DFT results

| compound | space group | system | theory | result | observed |
|---|---|---|---|---|---|
| CsRbPt3S4 | Cmmm | - | GGA-PBEsol | directionally averaged hole effective mass (harmonic mean) 1.148 m₀; energy per atom referenced to the Fmm2 atomic arrangement 0.034 meV/atom | - |
| MgZn2O3 | R3 | under 15 GPa | GGA-PBEsol | calculated band-gap energy 1.64 eV | MgZn2O3 (alloy, P63mc): band gap 3.99 eV (film, optical transmission) |